Task: estimate the PBE0 result for AlBN$_{2}$ (Pmm2, #25) (at 1.5 GPa).
Answer: calculated band gap 4.40 eV

Q: What does DFT-r2SCAN give for a sheet of NbSSe (remark: doubtful)?
A: The vacuum work function is 5.75 eV.

Task: estimate the DFT (LDA) result for TaMo$_{2}$NbS$_{8}$ (P$\bar{6}$m2, #187).
Answer: formation enthalpy -1.33 eV atom⁻¹

Q: What does revPBE give for Co$_{2}$FeTe$_{4}$ (C2/m, #12) (at 10 GPa)?
A: The magnetization M is 0.11 Bohr magnetons per atom.

Task: estimate the PBE+D3 result for a 2D sheet of GaSb (remark: doubtful).
Answer: density of states N(E) averaged over approximately E$_{F}$ ± 0.2 eV 0.232 states/eV per atom

Q: What does SevenNet-l3i5 (machine-learned potential) give for OsCaO$_{3}$ (I4/mcm, #140)?
A: The cell volume per atom is 11.9 A^3/atom.

Q: What does DFT-PBE give for SnTiSrBaO$_{6}$ (P4/nmm, #129) (remark: doubtful)?
A: The direction-averaged hole mass m$_{h}$ (harmonic mean) is 1.123 m₀.

Task: estimate the DFT-PBE result for Co$_{5}$IrMoTa (Amm2, #38) (+3% biaxial strain in the (001) plane).
Answer: density of states N(E) averaged over approximately E$_{F}$ ± 0.2 eV 0.827 states/eV per atom, spin polarization near E$_{F}$ -3.10 %, maximum spin magnetic moment on a single atom 0.843 μB, E(ε) − E(0) 30.58 meV atom⁻¹ and half-trace of the in-plane stress tensor (compression negative) 12.76 GPa

Q: What does MACE-MPA-0+D3(BJ) (machine-learned potential) give for Na2ZnGeO4 (C2221)?
A: The formation enthalpy is -1.90 eV atom⁻¹.

Task: estimate the DFT-HSE06 result for 2H-ScCuO2 (P63/mmc) (+1.6% biaxial strain in the (0001) plane, other dimensions held) (remark: doubtful: the step to a band edge, which was taken from another method's bands, may not hold here).
Answer: calculated lowest direct band-gap energy E$_{dir}$ 3.884 eV
Measurements on unstrained ScCuO2 (3-layer polytype, R-3m) find an optical gap of 3.88 eV (powder, UV-vis absorption spectra).

Q: What does SevenNet-l3i5 (machine-learned potential) give for RuPtInSb (Cm)?
A: The lowest zone-center optical phonon frequency (negative if imaginary) is 43.25 cm^-1.

Q: What does PET-OMAD-S (machine-learned potential) give for anatase TiO2 (I41/amd) (+3% biaxial strain in the (100) plane, other dimensions held)?
A: The E(ε) − E(0) is 23.82 meV atom⁻¹ and the half-trace of the in-plane stress tensor (compression negative) is 10.37 GPa.